Calculated properties

formula & space group & case & measured & theory & remark & cell volume per atom [Å^3/atom] \\
\hline
rock-salt ZnO & No. 225 & - & ZnO (P63mc): volume 11.90 Å³/atom (293 K, diffraction) & HSE06+D3(BJ) & - & 10 \\
Zr4VCr3Ge4 & C2/m & - & - & GGA-PBEsol & doubtful & 16 \\
monoclinic TiGeSi & No. 12 & - & - & GGA-PBEsol & - & 15 \\
tetragonal Sn2VTa & No. 107 & at 1 GPa & - & HSE06 hybrid DFT & - & 20 \\
tetragonal Mg4RbP2As & No. 123 & +2.4% uniaxial strain along [100] & - & GGA-PBEsol & - & 25 \\
tetragonal Ta2ZrNbSi2 & No. 107 & - & - & PET-OMAD-S (machine-learned potential) & - & 17 \\
cubic InBa2AsO6 & No. 225 & - & - & HISS+SOC & - & 13 \\
cubic Mg3Ca5Si4 & No. 215 & - & - & PET-OMAD-S (machine-learned potential) & - & 26 \\
tetragonal ZnMgSe2 & No. 115 & - & - & r2SCAN meta-GGA & - & 24 \\
orthorhombic InAlZnO4 & No. 74 & - & - & r2SCAN meta-GGA & - & 11 \\
Ag5Cu & P4/mmm & - & - & r2SCAN meta-GGA & - & 16 \\
Ac2O3 & P-3m1 & at 12 GPa & Ac2O3 (P-3m1) at ambient pressure: volume 18.16 Å³/atom (diffraction) & r²SCAN+rVV10 & - & 16 \\
ScPt2Zn3 & Cmmm & - & - & HSE06 hybrid DFT & - & 16 \\
Sr2PdO4 & Cmmm & - & - & r2SCAN meta-GGA & - & 17 \\
tetragonal TiHfSi & No. 139 & - & - & HSE06 hybrid DFT & - & 17 \\
trigonal Sc3Ga5N8 & No. 156 & - & - & r²SCAN+rVV10 & - & 12 \\
tetragonal AgLi2SO4F & No. 111 & - & - & HSE06 hybrid DFT & - & 12 \\
orthorhombic CoIrRuNb & No. 47 & -1.6% biaxial strain in the (001) plane & - & rMS-RPBEl & - & 13 \\
orthorhombic Hg4MgSeTe4 & No. 44 & at 1 GPa & - & PET-OMAD-S (machine-learned potential) & - & 32 \\
rhombohedral Ge2Si3C2 & No. 160 & at 2 GPa & - & MACE-MPA-0 (machine-learned potential) & - & 15 \\
La3LuCo4Si4 & I4mm & - & - & PET-OMat-S (machine-learned potential) & - & 20 \\
tetragonal AgBaSi3 & No. 107 & - & - & OFR2 & - & 21 \\
rhombohedral Pb3MgSe3Te & No. 160 & - & - & MACE-MPA-0 (machine-learned potential) & - & 34 \\
BaSr2Pb3SeS5 & Cm & - & - & GGA-PBEsol & - & 28 \\
orthorhombic PdKRbBr4 & No. 47 & - & - & r2SCAN meta-GGA & - & 36 \\
rhombohedral ZnFr4AsP & No. 160 & - & - & PET-MAD-S 1.6 (machine-learned potential) & - & 45 \\
Sn4S5 & I4/m & +2.4% biaxial strain in the (110) plane & - & r2SCAN meta-GGA & - & 25 \\
tetragonal AlCuCl4 & No. 82 & - & AlCuCl4 (Pna21): volume 25.06 Å³/atom (293 K, diffraction) & PBEsol0 & - & 25 \\
triclinic YCdRbBr5Cl & No. 1 & - & - & GGA-PBEsol & - & 36 \\
hexagonal Al2GaP3 & No. 186 & - & - & GGA-PBEsol & - & 20 \\
monoclinic SnZnCu2Se3Te & No. 8 & +1.2% biaxial strain in the (001) plane & - & HSE06 hybrid DFT & - & 25 \\
tetragonal PbCs2Cl3I & No. 107 & - & - & r2SCAN meta-GGA & - & 42 \\